formula	space group	system	observed	method	remark	result
monoclinic tantalum niobium vanadium nitride (Ta$_{3}$Nb$_{4}$VN$_{8}$)	#8	neutral vanadium antisite on the Nb site (site 4 of 4), 32-site supercell, all Δμ = 0 relative to the elemental phases	-	PBEsol	-	energy of formation 0.31 eV
CdI2-type vanadium ditelluride	-	two-dimensional crystal, number of layers: 3	-	PBE	-	net magnetic moment μ 0.23 Bohr magnetons per atom
Th2N2Se	I4/mmm	-	-	HSE06	-	calculated widest band gap in the vicinity of the Fermi level 2.616 eV; calculated gap between the highest occupied and lowest unoccupied levels 2.616 eV
(0001)-oriented A7 antimony surface	-	film 14.7 angstroms in thickness	-	PBE	doubtful: it includes the strain energy of another functional's geometry	specific surface energy 0.12 J/m²
trigonal Al$_{3}$PAs$_{2}$	#156	neutral Al vacancy (next to 4 As), 24-site supercell, all Δμ = 0 relative to the elemental phases	-	r2SCAN	doubtful	energy of formation 4.44 eV
GeSi2	P3m1	Bi substituting for Ge (site 1 of 4), 1 in 12	-	PET-OMat-S (machine-learned potential)	-	substitution energy 1.59 eV
NbWMo	Fmm2	(100) surface, 6.4 Å film	-	PBE	-	specific surface energy 3.39 J/m²
triclinic ordered Ge$_{0.5}$Si$_{4.5}$C	#1	neutral Si vacancy (site 9 of 9), 24-site supercell, all Δμ = 0 relative to the elemental phases	-	optB88-vdW	doubtful: it includes the strain energy of another functional's geometry	energy of formation 1.82 eV
monoclinic MoW$_{3}$S$_{2}$Se$_{6}$	#8	neutral Mo self-interstitial, 24-site supercell, all Δμ = 0 relative to the elemental phases	-	LDA	doubtful: it includes the strain energy of another functional's geometry	energy of formation 3.17 eV
(010)-oriented monoclinic ordered NiGe$_{0.5}$Si$_{0.5}$ surface	#11	film 5.1 angstroms in thickness	-	PBE	-	mean distance to the closest neighbouring atom 2.279 Å; slab thickness between the outermost nuclei 3.438 Å; shortest interatomic distance d$_{min}$ 2.248 Å
orthorhombic Si$_{4}$CGe$_{3}$	#38	P on the C site, substitution level 1/4	-	optB88-vdW	doubtful: it includes the strain energy of another functional's geometry	substitution energy -2.53 eV
3R-MoSSe	-	two-dimensional crystal, number of layers: 4	-	LDA	-	energy of cleavage 0.34 J/m²
Sc3AlN4	C2/m	neutral N vacancy (next to 2 Al and 4 Sc), 32-atom cell, from the pure elements	-	r2SCAN+D3(BJ)	doubtful: it includes the strain energy of another functional's geometry	energy of formation 3.99 eV
trigonal magnesium zinc telluride (MgZn$_{2}$Te$_{3}$)	#156	-	-	HSE06	-	calculated bandgap energy 2.10 eV
(010)-oriented gallium-I surface	-	film 15.3 angstroms in thickness	Ga (Cmce): work function = 4.2 eV	r2SCAN+D3(BJ)	-	E$_{vac}$ − E$_{F}$ 4.79 eV
CuZn	R-3m	-	-	PBEsol	-	unit-cell edge length a 2.614 Å; lattice parameter c 12.47 Å